Computed values

Experimentally, AuSb2 (Pa-3) has a formation enthalpy of -16.2 kJ/mol (298 K, solution calorimetry in liquid Sb). pyrite-type AuSb$_2$ was studied in DFT-r2SCAN, where its formation enthalpy equals -0.06 eV/atom.
triclinic NiBi$_{16}$Y$_{15}$O$_{48}$ (P1, No. 1) was studied in DFT-r2SCAN, where its formation enthalpy equals -2.44 eV/atom.